Calculated properties

Calculations on VFeCoGa (F-43m, no. 216) with SevenNet-0 (machine-learned potential) yield a volume per atom of 12 A^3/atom. With SCAN+rVV10, we obtain for HfTeH2 (R-3m, no. 166) an E_f of -0.6 eV atom⁻¹. Calculations on cubic perovskite KTaO3 (+1.2% uniaxial deformation along [001]) with LAK yield a volume per atom of 13 A^3/atom. Experiment gives unstrained KTaO3 (Pm-3m) a volume of 12.69 Å³/atom (298 K, diffraction). Calculations on MgZrRuRh (P4mm, no. 99) with LDA yield an E_f of -0.5 eV atom⁻¹. With PBEsol, we obtain for InAl4P4As (R3m, no. 160) (+1% uniaxial deformation along [1-100]) a total (electronic + ionic) dielectric constant of 11. With PET-OMat-S (machine-learned potential), we obtain for Sc2InN3 (P-3m1, no. 164) a volume per atom of 12 A^3/atom. Calculations on Cu3Sn2S2 (R-3m) with PBEsol yield an E_f of -0.1 eV atom⁻¹. With HSE06+D3, we obtain for F (Cmce, no. 64) (under 3 GPa pressure) (remark: without LO-TO splitting) a highest-frequency Γ mode without LO–TO splitting of 1098 cm^-1. Calculations on BeZn3S2Se2 (Cmm2, no. 35) (biaxial ε∥ = -1%, (001) plane) with r2SCAN yield a calculated energy band gap of 2.7 eV. With r2SCAN, we obtain for AcBr2I (Cmcm, no. 63) (+1% uniaxial deformation along [010]) a volume per atom of 35 A^3/atom. With PBEsol, we obtain for PbSnTe2 (R3m, no. 160) (-1.2% uniaxial deformation along [1-100]) a lowest zone-center optical phonon frequency (negative if imaginary) of 52.89 cm^-1. Calculations on MgMn2P2 (P-3m1, no. 164) with LDA yield a total magnetic moment per atom of 0.4 μ_B/atom.